Ag₂AlCdTe₄ (space group C2) | DFT-r2SCAN | average volume per atom 32.0 Å³ per atom
S₂Ta (space group R3̄m), Zn substitutional on Ta (Zn_Ta), doped with 12.5% zinc | r²SCAN+D3(BJ) | a-axis length 3.405 Å | length of lattice vector c 35.52 Å | mean dopant-site bond length (CN = 6) 2.469 Å | volume change per atom 1.345 %
GeBi4Te7 (space group P-3m1), Sc substituting for Bi (site 2 of 2), 1 in 12 | r²SCAN+rVV10 (remark: doubtful) | ΔE_sub -2.76 eV
Se₃Sn₂ (space group R3̄m), nanosheet, 1L nanosheet | DFT-r2SCAN (remark: doubtful: it includes the strain energy of another functional's geometry) | formation energy per atom -0.39 eV atom⁻¹
NiPt₆W (space group P4/mmm) | TASK (remark: doubtful) | spin polarization ratio near the Fermi energy -35.38 % | largest local spin magnetic moment μ_spin 0.994 μB
Ga₅PtRh₄ (space group P4/mmm) | DFT-r2SCAN | average DOS within approximately ±0.4 eV of the Fermi level 0.322 states/eV per atom
GaRu₂Sc₄Zn(112̄0) surface (space group R3̄m), 9.1 Å thin film | DFT-PBEsol | average DOS within approximately ±0.2 eV of the Fermi level 0.752 states/eV per atom
Nb₇P₈Ta (space group Amm2), neutral Nb vacancy (V_Nb) (site 4 of 5), vs. pure elements, 32 atoms/cell | SCAN+rVV10 (remark: doubtful: it includes the strain energy of another functional's geometry) | energy of formation 4.84 eV
O₃SiSr (space group Pna2₁), Ge substitutional on Si (Ge_Si), substituted fraction x = 1/8 | DFT-r2SCAN | computed widest band gap in the vicinity of the Fermi level 4.830 eV | computed E_gap (HOMO-LUMO) 4.830 eV
HfS₃ (space group P2₁/m), Ge substitutional on S (Ge_S) (site 3 of 3), substituted fraction x = 1/24 | r²SCAN+D3(BJ)-ATM (remark: doubtful: it includes the strain energy of another functional's geometry) | ΔE_sub 4.67 eV
CdPb₃Te₄(112̄0) surface (space group R3̄m), 11.2 Å thin film | SOGGA | EA 4.01 eV
CaPb2SnTe3S (space group Pm) | MACE-MPA-0 (machine-learned potential) | formation energy per atom -0.72 eV atom⁻¹
PtS₆SnTa (space group P1), Nb substitutional on Ta (Nb_Ta), substituted fraction x = 1/4 | optB88-vdW (remark: doubtful: the cells may differ in a second way, such as a distortion that only some of them made, so their differences needn't come from the stated change) | average DOS within approximately ±0.4 eV of the Fermi level 0.255 states/eV per atom
Ga5P4Sb (space group I-4), neutral O interstitial, 30-atom cell, from the pure elements | DFT-HSE06 (remark: doubtful: it includes the strain energy of another functional's geometry) | energy of formation -1.32 eV
BiSbSc₂(010) surface (space group Pbcm), 3.6 Å thin film | DFT-r2SCAN | IP 5.12 eV
Al₆Co₂Ni₃Pt, slab cut parallel to the (100) plane, film thickness ca. 12 Å, Miller indices {102} in the underlying tetragonal lattice, Cu substitution at the outermost Co positions | HSE12 | magnetic moment 0.14 μB per atom
BaIn₉Rh₂ (space group P6/mmm), Pd substitutional on Rh (Pd_Rh), substituted fraction x = 1/4 | DFT-r2SCAN | ΔE_sub 0.44 eV
Ag₆Pd₂Pt(100) surface (space group C2/m), 4.2 Å thin film | PET-OMat-S (machine-learned potential) | specific surface energy 1.11 J m⁻²
D023 MgAg3 (space group I4/mmm) | EAM (force field) | average volume per atom 18.2 Å³ per atom; vs measured: MgAg3 (Pm-3m): volume 17.34 Å³/atom (diffraction)
CrLiSe₂(112̄0) surface (space group R3̄m), 11.0 Å thin film | r²SCAN+rVV10 | EA 4.84 eV
GaHf₂Zn₃ (space group Pmm2) | DFT-HSE06 | average DOS within approximately ±0.4 eV of the Fermi level 0.345 states/eV per atom
BrCl (space group Cmcm), neutral Br-on-Cl antisite, 32-atom cell | HSE06+D3(BJ) | computed widest band gap in the vicinity of the Fermi level 2.967 eV | computed E_gap (HOMO-LUMO) 2.967 eV
TiMoVO6 (space group P42nm), (100) surface, 9.4 Å film | DFT-HSE06 (remark: doubtful: this k-mesh is coarse for a metal) | IP 5.91 eV
Fe₃La₂ (space group P3̄m1), Mo substitutional on Fe (Mo_Fe) (6-fold site), substituted fraction x = 1/18 | PET-OMat-S (machine-learned potential) | ΔE_sub 0.49 eV